Computed values

With DFT-HSE06, we obtain for a film, in (10-10) orientation, of PdCrP (ca. 11 Å thick, outermost chromium exchanged for tungsten) a work function of 4.59 eV. Calculations on a platinum-for-palladium substitution (next to 6 Sn and 3 Y) in SnPdY [P31m] (substituted fraction x = 1/9) with DFT-r2SCAN yield a cell length a of 7.497 Å, a cell parameter along the c axis of 4.016 Å, a mean dopant-site bond length (CN = 9) of 2.873 Å and an atomic volume change ΔΩ/Ω0 of -0.014 %. In the lab, undoped NbScO4 (monoclinic wolframite-type, P2/c) shows a band gap of 4.8 eV (powder, UV-vis diffuse reflectance). With r2SCAN+rVV10, we obtain for a molybdenum-for-scandium substitution in wolframite-type NbScO4 (substituted fraction x = 1/4) (remark: doubtful) a computed widest band gap in the vicinity of the Fermi level of 2.253 eV. With r2SCAN+SOC, we obtain for an indium-for-silicon substitution in Sc6SiS5 [C2/m] (substituted fraction x = 1/4) (remark: doubtful: it includes the strain energy of another functional's geometry) a substitution energy E_sub of 1.86 eV. With DFT-HSE06, we obtain for TiHf2N (010) [Immm] (6.1 Å thick film) a work function of 3.29 eV. With r2SCAN+SOC, we obtain for TlLaSSe [R3m] a mh* (harmonic average over directions) of 0.409 m₀. Calculations on Cu3AgGa4O8 [R-3m] with PBE0+SOC yield a mean atomic volume of 11.2 Å³/atom. Calculations on a neutral germanium antisite on the silicon site in ordered Zr2Ge0.5Si0.5 [P4/mcc] (24-atom host supercell) with HSE12s yield a D(E) averaged from about 0.4 eV below to about 0.4 eV above EF of 0.410 states/eV per atom. Calculations on a lead-for-calcium substitution in YCaSe2 [P4/mmm] (substituted fraction x = 1/8) with DFT-r2SCAN yield a cell length a of 4.130 Å, a cell parameter along the c axis of 5.848 Å, a mean dopant-site bond length (CN = 6) of 2.967 Å and an atomic volume change ΔΩ/Ω0 of 1.163 %. Calculations on Ti2IrAl8 [P4/mmm] with r2SCAN+D3(BJ)-ATM yield a D(E) averaged from about 0.4 eV below to about 0.4 eV above EF of 0.423 states/eV per atom. Calculations on Ga2ZrSc2 [P4/mbm] with DFT-r2SCAN yield a ΔEf of -0.55 eV atom⁻¹. With LAK, we obtain for ordered YTa0.5Nb0.5N2O [Pm] a mh* (harmonic average over directions) of 0.951 m₀ and an excess enthalpy over a mechanical mixture of Pmc21 YNbN2O and Pmc21 YTaN2O of 0.738 meV per atom. Calculations on La2PdCu3Ge4 [P-4m2] with DFT-r2SCAN yield a cell length a of 4.312 Å and a cell parameter along the c axis of 9.929 Å. Calculations on MoW2Ta [F-43m] with rev-vdW-DF2 (remark: doubtful: it includes the strain energy of another functional's geometry) yield a ΔEf of -0.12 eV atom⁻¹. Calculations on Mg3SrBa2O6 [C2] with WC (remark: doubtful) yield a mh* (harmonic average over directions) of 3.089 m₀. In experiments on bulk RuGa2 (Fddd), the band gap is 0.42 eV (thermal gap). Calculations on the (001) surface of RuGa2 [Fddd] (10.8 Å film) with DFT-PBEsol yield a computed Eg of 0.00 eV. With r2SCAN+D3(BJ), we obtain for a calcium-for-scandium substitution in 2H-CuScO2 [P6_3/mmc] (substituted fraction x = 1/8) a substitution energy E_sub of 3.03 eV. Calculations on ZnAg6Ca2 [P-3m1] with DFT-HSE06 yield a computed Eg of 0.00 eV. Calculations on a film, in (001) orientation, of MoTaB (film thickness ~8 Å, plane indexed on the ordered lattice, Re replacing the outermost Mo atoms) with DFT-PBEsol yield a D(E) averaged from about 0.2 eV below to about 0.2 eV above EF of 0.670 states/eV per atom. Calculations on a neutral lanthanum monovacancy in RhLaSi2 [P2_1/m] (32-atom host supercell) with DFT-r2SCAN yield an average outward displacement of the defect's nearest neighbors of -0.026 Å and a displacement d_max of the most displaced host atom of 0.187 Å. Calculations on the (101) surface of Mg2TiAu3 [P4/mmm] (6.0 Å film) with r2SCAN+D3(BJ)-ATM (remark: doubtful: it includes the strain energy of another functional's geometry) yield a surface energy σ of 1.44 J/m². Calculations on ZnCaOS (11-20) [P6_3mc] (3.7 Å thick film) with DFT-PBEsol yield an electron affinity (EA) of 2.36 eV. With optPBE-vdW, we obtain for Ti4In9Hg [Pm] (far pair) (remark: doubtful: it includes the strain energy of another functional's geometry) a pair interaction energy (negative = attractive) of -0.005 eV. With DFT-r2SCAN, we obtain for Zr5BN4 [I4/m] (remark: doubtful) a ΔEf of -1.76 eV atom⁻¹. Calculations on Ni3PtFe3 (100) [I4mm] (3.8 Å thick film) with PET-OMat-S (machine-learned potential) (remark: doubtful: the cell's symmetry or starting geometry may have kept it from a lower structure) yield a surface energy σ of 2.24 J/m². Calculations on a neutral oxygen monovacancy (4-fold site) in Mo2FeCsO8 [P-3] (36-atom host supercell) with r2SCAN+rVV10 (remark: not the ground state; doubtful: the cell isn't fully relaxed) yield a cell spin magnetic moment of 13 Bohr magnetons and a maximum atom-resolved spin moment of 3.942 Bohr magnetons. With DFT-PBEsol, we obtain for Ba3Sr3La2In8 [I4/mmm] a mean atomic volume of 33.1 Å³/atom. Calculations on a gold-for-cadmium substitution (site 1 of 3) in ordered Mg0.25Cd0.75S [P3m1] (substituted fraction x = 1/12) with DFT-PBEsol (remark: doubtful: the moment doesn't fit the electron count, so bands are partly filled on this k-mesh) yield a computed widest band gap in the vicinity of the Fermi level of 0.900 eV and a computed gap between the highest occupied and lowest unoccupied levels of 0.000 eV. Calculations on a neutral rhodium antisite on the titanium site in Rh3NbTi2 [P4/mmm] (24-atom host supercell) with rMS-RPBEl yield a D(E) averaged from about 0.4 eV below to about 0.4 eV above EF of 0.764 states/eV per atom. With DFT-r2SCAN, we obtain for HfSc2B6 [P6/mmm] a ΔEf of -0.98 eV atom⁻¹. Calculations on the neutral tin self-interstitial in Sn4Cu3Au4Ni [Pmmm] (24-site supercell, all Δμ = 0 relative to the elemental phases) with WC (remark: doubtful: it includes the strain energy of another functional's geometry) yield an energy of formation of 2.29 eV. Calculations on Mo2W2Si6GeC9 [Pm] (close dopant pair) with DFT-HSE06 yield a D(E) averaged from about 0.4 eV below to about 0.4 eV above EF of 0.273 states/eV per atom.